ScGaAl₂O₆ in R3, Sn_Ga, 1 in every 4 substituted by MACE-MPA-0 (machine-learned potential) -> ΔE_sub 1.43 eV
Ga₂AlSb₃ (112̄0) in P3m1, 8.8 Å slab by PET-MAD-S 1.6 (machine-learned potential) -> surface energy γ 0.60 J m⁻²
Sc₃InGaN₅ in Cm by HSE06 hybrid DFT (remark: doubtful: it includes the strain energy of another functional's geometry) -> alloy formation enthalpy from the C2/m parent compounds Sc₃In₂N₅ and Sc₃Ga₂N₅ 13.34 meV atom⁻¹
GeSi3O8 in C2, Ag substituting for Si (site 2 of 2), 1 in 6 by PET-OMat-S (machine-learned potential) -> ΔE_sub 11.12 eV
WZ aluminium arsenide (101̄0), 10.4 Å slab by r2SCAN+D4 -> calculated direct band gap 2.050 eV; vs measured: bulk AlAs (zinc blende, F-43m): smallest direct gap = 3.03 eV (300 K)
FeB-type titanium monosilicide (100), 6.5 Å slab by r2SCAN meta-GGA -> electron affinity χ 2.93 eV
CdZnSSe (112̄0) in P3m1, 4.0 Å slab by PBE0@PBE -> calculated direct band gap 4.254 eV; vs measured: Cd0.5Zn0.5S0.5Se0.5 (wurtzite, P63mc): band gap = 2.45 eV (film, 300 K, optical transmission)
rutile molybdenum(IV) oxide (001), 7.9 Å slab by DFT-LDA (remark: doubtful: it includes the strain energy of another functional's geometry) -> surface energy γ 1.19 J m⁻²
W3Ta2MoB2P2 in Pm by DFT (PBEsol) -> DOS within ~0.4 eV of E_F 0.472 states/eV per atom, alloy formation enthalpy from the Amm2 parent compounds W₃Mo₃B₂P₂ and W₃Ta₃B₂P₂ -6.150 meV atom⁻¹
titanium (0001) in P6/mmm, 6.5 Å slab by r2SCAN meta-GGA -> DOS within ~0.2 eV of E_F 1.114 states/eV per atom
Ge₂Si in P3m1, neutral v_Si (site 4 of 4), 36 atoms per supercell by DFT (PBE) (remark: doubtful) -> net spin magnetization integrated over the cell 0.260 μB, max. atomic spin moment m_s 0.014 μB
B2 nickel monoaluminide (110), 10.1 Å slab by DFT (PBEsol) -> mean NN distance 2.439 Å, slab thickness between the outermost nuclei 8.243 Å, smallest interatomic separation 2.391 Å
In₂GaP₃ in P3m1, neutral Ga_P (next to 1 Ga and 3 In), 24-atom supercell, referenced to the pure elements by DFT (PBE) (remark: doubtful: it includes the strain energy of another functional's geometry) -> E_form 2.02 eV
IrCoSi₄ (101) in P4/mmm, 6.4 Å slab by DFT (PBE) -> mean NN distance 2.310 Å, slab thickness between the outermost nuclei 4.589 Å, smallest interatomic separation 2.252 Å
rock salt scandium monophosphide by PET-MAD-S 1.6 (machine-learned potential) -> ΔE_f -1.71 eV/atom; vs measured: formation enthalpy = -343 kJ/mol (298 K, Knudsen effusion at 1767-2209 K)
cubic titanium(IV) carbide (110), 9.2 Å slab by DFT-LDA (remark: doubtful: it includes the strain energy of another functional's geometry) -> surface energy γ 4.08 J m⁻²; vs measured: TiC (Fm-3m): mean surface energy = 1.19 J/m² (face)
SiGe₇ in P4̄3m by DFT-LDA -> bulk elastic modulus 76 GPa
GaSc₂AlB₂N₆ in Cm by DFT (PBE) -> m_h* (harmonic average over directions) 0.997 m_0
GeSi₅ in C2/m, Bi_Ge, 1 in every 6 substituted by PET-MAD-S 1.6 (machine-learned potential) -> ΔE_sub 1.36 eV
TiSnSe₄ in P2/m by r2SCAN+rVV10 (remark: doubtful: it includes the strain energy of another functional's geometry) -> ΔE_f -0.80 eV/atom
Na2K2HCl3 in I4/mmm by DFT (PBEsol) -> ΔE_f -1.44 eV/atom
zinc telluride (110) in F4̄3m, 4.4 Å slab by HSE06@PBE -> valence band maximum below the vacuum level 5.94 eV; vs measured: ionisation energy = 5.76 eV ((110) face)
beta-trisilicon tetranitride, C_N (site 1 of 2), 1 in every 16 substituted by DFT (PBEsol) (remark: doubtful) -> net spin magnetization integrated over the cell 1 μB
In₃AlO₆ in R3 by DFT (PBEsol) -> electron band mass 0.20 m_0